Simulation summary

r²SCAN gives cubic silver thallium chromium fluoride (AgTl2CrF6) in Fm-3m, #225 a magnetization M of 0.30 μ_B/atom.
GGA-PBEsol gives tetragonal Mg4SnSiO8 in I-4, #82 a volume of 12.5 Å³ per atom.
DFT-LDA gives Al2Sc2InN5 in C2/m a mean distance between the aluminum site and the 6 closest atoms of 2.092 angstrom.
PET-MAD-S 1.6 (machine-learned potential) gives tetragonal lead tin telluride (PbSn4Te5) in I4/mmm, #139 (+1% biaxial strain in the (100) plane) a volume of 33.5 Å³ per atom.
GGA-PBEsol predicts that trigonal calcium magnesium antimonide (CaMg2Sb2) in P-3m1, #164 has a min. optical phonon freq. at Γ (imag. as negative) of 77.53 cm⁻¹.
GGA-PBEsol gives tetragonal Cs2Tl2BrCl5 in I4mm, #107 (-1.2% uniaxial strain along [100]) a volume of 34.5 Å³ per atom.
GGA-PBEsol gives WZ InAs (+1% biaxial strain in the (0001) plane, other dimensions held) a min. optical phonon freq. at Γ (imag. as negative) of 39.11 cm⁻¹.
r2SCAN+D3(BJ) predicts that rhombohedral MgSiN2 in R-3m, #166 (remark: doubtful: it includes the strain energy of another functional's geometry) has a ΔE (vs. Pna21 phase) of 256.9 meV per atom.
Measurements on C (Fd-3m) find a longitudinal speed of sound of 18.15 km/s (295 K, Voigt-Reuss-Hill average of measured elastic constants). Measurements on C (cubic, Fd-3m) find a transverse speed of sound of 12.31 km/s (298 K, quasi-isotropic). Measurements on C (diamond, Fd-3m) find a Poisson's ratio of 0.07 (indenter), a Vickers hardness of 10000 kgf/mm² and a Debye temperature of 1860 K (approximate value). GFN1-xTB (tight binding) predicts that hexagonal diamond (C) has a c44 of 444.9 GPa, a VRH Poisson's ratio of 0.133, a calculated Vickers hardness (empirical relation) of 77.52 GPa, a polycrystalline longitudinal sound velocity of 18.43 km/s, a transverse sound velocity v_t of the polycrystalline aggregate of 11.98 km/s and a θ_D from the mean sound velocity of 2206 K.
rigid-ion Morse (force field) predicts that rhombohedral aluminum oxide (Al2O3) in R3m, #160 (-2% biaxial strain in the (0001) plane) has a strain energy per atom of 12.78 meV per atom and a mean in-plane normal stress in the tension-positive convention of -12.11 GPa.
GGA-PBE gives Li6MgCl8 in Fm-3m an electron band mass of 0.43 m0.
DFT-LDA gives trigonal beryllium cobalt oxide (BeCo3O4) in P3m1, #156 (on the lattice of BeMg3O4) a DOS within ~0.2 eV of E_F of 1.124 states/eV per atom, a spin polarization around the Fermi energy of -64.74 % and a highest spin moment of any atom of 2.455 μ_B.
MACE-MPA-0 (machine-learned potential) predicts that tetragonal strontium silver nickel arsenide (SrAgNiAs2) in I-4m2, #119 (-1% biaxial strain in the (001) plane) has a strain energy per atom of 1.097 meV per atom and a mean in-plane normal stress in the tension-positive convention of -0.886 GPa.
WC predicts that orthorhombic tungsten molybdenum nitride (WMoN2) in Pmc21, #26 (-0.8% biaxial strain in the (010) plane) has a volume of 9.9 Å³ per atom.
GGA-PBE gives GeSnO4 in P-4m2 a theoretical minimum direct band gap of 0.683 eV.
rev-vdW-DF2 gives tetragonal Au2SbBi in P4/mmm, #123 a min. optical phonon freq. at Γ (imag. as negative) of 24.98 cm⁻¹.